When Pt2PdTiSi4 in Pm is calculated with DFT-PBE, the average volume per atom is 15.4 Å³ per atom.
We ran PBE+D3(BJ) on SiF<sub>4</sub> (silicon tetrafluoride) in No. 139 (at 2 GPa) and found that its average volume per atom is 10.7 Å³ per atom. In experiments on SiF4 (I-43m) at ambient pressure, the volume is 15.83 Å³/atom (diffraction).
When Mn3Pd5Ni6As7 in P-6 is calculated with DFT-PBE, the average volume per atom is 14.1 Å³ per atom.
When Al<sub>3</sub>AsPSb in No. 8 (+3% biaxial strain in the (001) plane) is calculated with PBE0, the theoretical E<sub>g</sub>^dir is 2.297 eV.
We ran DFT (LDA) on NiPZr<sub>2</sub> in No. 11 (+2.4% biaxial strain in the (001) plane) and found that its electronic DOS in a window of about ±0.2 eV centered on the Fermi energy is 0.819 states/eV per atom.
We ran mBJ on O<sub>6</sub>Sr<sub>2</sub>TiZr in No. 123 and found that its theoretical energy gap is 3.38 eV.
When IrNi<sub>2</sub>RuSi<sub>4</sub>Zr<sub>2</sub> in No. 21 is calculated with PET-OMat-S (machine-learned potential), the compression modulus is 178 GPa.
When AuInSeTe in No. 156 (at 6 GPa) is calculated with PBEsol+D3(BJ), the average volume per atom is 26.4 Å³ per atom.
We ran HSE06@PBE on erniggliite (As<sub>2</sub>S<sub>6</sub>SnTl<sub>2</sub>) and found that its theoretical energy gap is 1.67 eV. Measurements on it find an optical gap of 1.68 eV (at an unstated temperature, by diffuse reflectance).
We ran DFT-PBE on a sheet of HfTiS2Se2 (+2% biaxial strain in its plane) and found that its ionization energy is 5.57 eV.
We ran DFT-PBE on B2 calcium telluride and found that its average volume per atom is 30.4 Å³ per atom. Experiment gives CaTe (Fm-3m) a volume of 31.93 Å³/atom (diffraction).
We ran DFT (LDA) on In4GaAlAs6 in P3m1 (+1.6% biaxial strain in the (0001) plane) and found that its lattice parameter a is 4.240 Å, its unit cell dimension c is 20.27 Å, its crystallographic density D<sub>x</sub> is 5.290 g/cm3, its average nearest-neighbor distance ⟨d<sub>NN</sub>⟩ is 2.539 Å, its d<sub>min</sub>(Al–first shell) is 2.439 Å and its maximum first-shell bond length around aluminum is 2.542 Å.
When a nanosheet of BiGeInTe<sub>4</sub> is calculated with PBE0 (remark: doubtful), the ionization energy is 5.57 eV.
We ran DFT-PBE on Al<sub>12</sub>ScTi<sub>3</sub> in No. 99 and found that its crystallographic density D<sub>x</sub> is 3.274 g/cm3, its average nearest-neighbor distance ⟨d<sub>NN</sub>⟩ is 2.780 Å, its lattice parameter a is 3.936 Å, its unit cell dimension c is 16.78 Å and its average distance from the Ti site to its 12 nearest neighbors is 2.834 Å.
We ran PET-MAD-S 1.6 (machine-learned potential) on CsLaNb<sub>2</sub>O<sub>7</sub> in No. 123 (-1% uniaxial strain along [100]) and found that its average volume per atom is 15.6 Å³ per atom. Experiment gives unstrained CsLaNb2O7 (P4/mmm) a volume of 15.49 Å³/atom (296 K, diffraction).
When Ca<sub>6</sub>GeO<sub>2</sub>Si in No. 44 (+2.4% uniaxial strain along [100], other dimensions held) is calculated with MACE-MPA-0 (machine-learned potential), the energy relative to the unstrained structure is 4.211 meV atom⁻¹ and the stress along the uniaxial loading direction (positive for tension) is 2.573 GPa.
When AgCs<sub>2</sub>S<sub>4</sub>Ta in No. 70 is calculated with DFT-r2SCAN, the ΔE<sub>f</sub> is -1.28 eV atom⁻¹.
We ran SevenNet-l3i5 (machine-learned potential) on rhombohedral indium oxide and found that its average volume per atom is 13.3 Å³ per atom. Experiment gives it a volume of 12.61 Å³/atom (diffraction).
When V3ReS6Se2 in P3m1 is calculated with PBE+D3(BJ), the ΔE<sub>f</sub> is -0.79 eV atom⁻¹.
When Ca<sub>4</sub>Ni<sub>6</sub>O<sub>16</sub>S in No. 42 is calculated with PBE+U, the magnetization M is 0.00 μ_B/atom.
We ran MACE-MPA-0 (machine-learned potential) on As<sub>4</sub>Ba<sub>2</sub>HfZr in No. 99 (remark: without LO-TO splitting) and found that its highest optical phonon frequency at Γ is 262 1/cm.
When t-lanthanum niobate (-1% biaxial strain in the (001) plane) is calculated with DFT-PBE, the theoretical energy gap is 4.15 eV. In experiments on LaNbO4 (C2/c), the optical gap is 4.35 eV (from a fit that allows for excitons, at an unstated temperature, by diffuse reflectance, on a powder).
We ran DFT (LDA) on FeNi in No. 166 (remark: doubtful: it includes the strain energy of another functional's geometry) and found that its energy per atom referenced to the CsCl-type structure is -113.0 meV atom⁻¹.
We ran DFT-PBEsol on O<sub>4</sub>TiV in No. 65 (-3% uniaxial strain along [001], other dimensions held) and found that its theoretical energy gap is 0.00 eV.
When Cd<sub>3</sub>SeTe<sub>2</sub> in No. 119 (at 4.5 GPa) is calculated with GLLB-SC, the theoretical E<sub>g</sub>^dir is 1.542 eV.
When ZrGeO4 in I41/a is calculated with MACE-MPA-0+D3(BJ) (machine-learned potential), the average volume per atom is 10.7 Å³ per atom. Experimentally, it has a volume of 10.41 Å³/atom (diffraction).
We ran DFT-PBEsol on CHf<sub>2</sub>N<sub>3</sub>Ti<sub>2</sub> in No. 8 (remark: doubtful: it includes the strain energy of another functional's geometry) and found that its ΔE<sub>f</sub> is -1.66 eV atom⁻¹.
We ran RPBE on BaHf<sub>2</sub>O<sub>6</sub>Sr in No. 123 (+4.5% shear strain between [110] and [001]) and found that its directional harmonic mean hole mass ⟨1/m<sub>h</sub>*⟩⁻¹ is 1.270 m_0.
When C<sub>8</sub>Si<sub>7</sub>Sn in No. 6 is calculated with SevenNet-0 (machine-learned potential) (remark: without LO-TO splitting), the highest optical phonon frequency at Γ is 851 1/cm.
When Br<sub>2</sub>CdGeO<sub>2</sub> in No. 25 is calculated with optB88-vdW, the theoretical energy gap is 0.00 eV.
We ran HSE06@PBE on Ba<sub>2</sub>InTaO<sub>6</sub> (barium indium tantalate) in No. 123 (-1.5% biaxial strain in the (110) plane) and found that its theoretical energy gap is 2.17 eV.
When alpha-sodium hydroxide (-3% uniaxial strain along [010]) is calculated with DFT-PBE, the average volume per atom is 10.9 Å³ per atom. When unstrained NaOH (P21/m) is measured, the volume is 10.98 Å³/atom (diffraction).